InSbSSe2 [P3m1] was studied in OFR2, where its computed band gap E_g equals 0.49 eV. orthorhombic yttrium tantalate [Cmc2_1] was studied in HSE06, where its computed band gap E_g equals 5.08 eV. When YTaO4 (phase not stated) is measured, the optical gap is 5.1 eV (undoped, absorption and luminescence spectra). orthorhombic Be2Si2P3As [Fmm2] (ordering with P1 symmetry, 67% of pairs unlike) was studied in PBEsol+D3(BJ) (remark: doubtful: it includes the strain energy of another functional's geometry), where its total-energy difference E − E(ordered C2) equals 8.608 meV atom⁻¹. Within r²SCAN, VZrCN [R3m] (+1% uniaxial strain along [0001]) is found to have an average Poisson strain of -0.239 %. monoclinic Bi2Ru6Ti4SbAs [Cm] (-1% biaxial strain parallel to (001)) was studied in HSE06, where its computed band gap E_g equals 0.81 eV. trigonal GeSiC [P-3m1] was studied in r2SCAN+rVV10, where its mean atomic volume equals 14.8 A^3/atom. cubic Sn2Cu [Fm-3m] was studied in HSE12s, where its mean atomic volume equals 22.5 A^3/atom. Ni3CuAl2 [P3m1] (+2.4% biaxial strain in the (11-20) plane) was studied in EAM (force field) (remark: doubtful: it relaxed to a cell whose proportions differ from the given one's by over 8%), where its strain energy equals 6.010 meV atom⁻¹ and its mean biaxial stress (tension positive) equals 3.138 GPa. orthorhombic In3AgNiRh [Amm2] (+2% biaxial strain parallel to (001)) was studied in SevenNet-0 (machine-learned potential), where its strain energy equals 4.466 meV atom⁻¹ and its mean biaxial stress (tension positive) equals 1.924 GPa. monoclinic Mn5B2 [C2/c] was studied in r²SCAN, where its density of states N(E) averaged over approximately E_F ± 0.4 eV equals 0.566 states/eV per atom, its DOS spin polarization near E_F equals -25.00 % and its highest spin moment of any atom equals 3.284 Bohr magnetons. Ti2MnAu2CoAl2 [P-4m2] was studied in N12, where its formation energy per atom equals -0.34 eV per atom. Ti6O [P-31c] was studied in r²SCAN, where its unit-cell parameter a equals 5.109 Å, its lattice parameter c equals 9.462 Å, its ρ equals 4.707 g/cm3, its nearest-neighbor distance averaged over all atoms equals 2.091 Å, its min. Ti–1NN distance equals 2.091 Å and its longest Ti bond length in the first coordination shell equals 2.091 Å. Measurements on it find a = 5.14, c = 9.48 Å (diffraction). Within HSE06, monoclinic PbCuS3 [P2_1/m] (in the unit cell of CuGeS3) is found to have a computed band gap E_g of 0.00 eV. Within DD-r2SCANH, monoclinic GaCdSiN3 [Cc] (in the unit cell of ZnGaSiN3) is found to have a computed band gap E_g of 4.06 eV. tetragonal Ag5NO4Se [P4/nmm] was studied in MACE-MPA-0 (machine-learned potential) (remark: without LO-TO splitting), where its ω_max(Γ) equals 693 cm^-1. Al2PAs [Pmn21] was studied in MACE-MPA-0 (machine-learned potential), where its softest optical mode frequency at q = 0 (negative if unstable) equals 66.23 cm^-1. rhombohedral VNbCu2O6 [R3] (-4.5% uniaxial strain parallel to [0001]) was studied in r²SCAN, where its strain energy equals 10.57 meV atom⁻¹ and its σ (uniaxial, tension positive) equals -6.791 GPa. CdRhSi2 [P4/nmm] (on the lattice of ZnRhSi2) was studied in HSE06, where its density of states N(E) averaged over approximately E_F ± 0.2 eV equals 0.239 states/eV per atom. orthorhombic C2H2N2O [Pnma] was studied in rVV10 (remark: doubtful), where its electron effective mass equals 4.51 m_e. Within r²SCAN, cubic Cu7LaO12 [Im-3] is found to have a unit-cell parameter a of 7.299 Å, a ρ of 6.625 g/cm3 and a nearest-neighbor distance averaged over all atoms of 1.922 Å. monoclinic Zn2BaCs2Se4 [C2/m] was studied in r²SCAN, where its mean atomic volume equals 33.5 A^3/atom. Within PBEsol, CsTl2TaSe4 [I-42m] is found to have an electron effective mass of 1.10 m_e. Within PBEsol+DMFT, orthorhombic Tl6Co5Mn [Cmmm] (+1% biaxial strain parallel to (001)) is found to have a largest long-lived d-shell local moment in the paramagnetic state of 3.419 Bohr magnetons and a largest instantaneous d-shell moment m_inst of 3.570 Bohr magnetons. rhombohedral GaHf2N [R-3m] was studied in r²SCAN, where its formation energy per atom equals -1.22 eV per atom.